Computed values

Task: estimate the PBEsol result for NiCoMn (space group #156) (remark: doubtful).
Answer: volume 10.1 Å³ per atom

When BiIn (P4/nmm) is measured, the volume is 29.88 Å³/atom (diffraction).
Q: What does LDA give for BiIn (space group #166)?
A: The volume is 27.7 Å³ per atom.

Experiment gives CsAu (Pm-3m) a volume of 38.60 Å³/atom (293 K, diffraction).
Q: What does PET-OMAD-S+D3(BJ) (machine-learned potential) give for CsCl-type CsAu (space group Pm-3m)?
A: The volume is 32.5 Å³ per atom.

Task: estimate the SevenNet-0 (machine-learned potential) result for CrNO4 (space group Cmcm) (remark: doubtful: it relaxed to a cell whose proportions differ from the given one's by over 8%).
Answer: volume 12.1 Å³ per atom

Task: estimate the LDA result for TiHfO$_{4}$ (space group #7).
Answer: volume 10.4 Å³ per atom

Q: What does PBEsol give for MoLiCs$_{2}$F$_{6}$ (space group #225)?
A: The volume is 15.8 Å³ per atom.

Q: What does LDA give for SnGe$_{7}$Se$_{8}$ (space group #8)?
A: The volume is 22.3 Å³ per atom.

Task: estimate the PBEsol result for AgLiSe (space group #129) ((001)-plane biaxial strain: -1%) (remark: doubtful: the k-mesh, or the interpolation on it, may be too coarse).
Answer: volume 17.0 Å³ per atom

Task: estimate the EAM (force field) result for Ni$_{6}$PtFe (space group #25) ((010)-plane biaxial strain: +2%).
Answer: volume 11.4 Å³ per atom

When unstrained Sc2O3 (Ia-3) is measured, the volume is 11.92 Å³/atom (diffraction).
Q: What does r2SCAN give for Sc2O3 (space group R-3c) (-3% uniaxial strain along [1-100])?
A: The volume is 11.6 Å³ per atom.

Task: estimate the PET-OMat-S (machine-learned potential) result for IrTaO$_{4}$ (space group #14).
Answer: volume 11.6 Å³ per atom

Task: estimate the PET-OMat-S (machine-learned potential) result for AgFeSi$_{2}$ (space group #31) (at a pressure of 6 GPa).
Answer: volume 13.6 Å³ per atom